First-principles data

As measured, CdMoTeO6 (P-421m) has a volume of 14.07 Å³/atom (293 K, diffraction). When CdMoTeO6 (cadmium telluromolybdate) (space group P-421m) is calculated with B3LYP, the volume is 15.2 Å³ per atom. When AgBiP2Se6 (R-3) is measured, the volume is 25.30 Å³/atom (293 K, diffraction). When AgBiP2Se6 (space group R-3) is calculated with DFT (PBE), the volume is 29.8 Å³ per atom.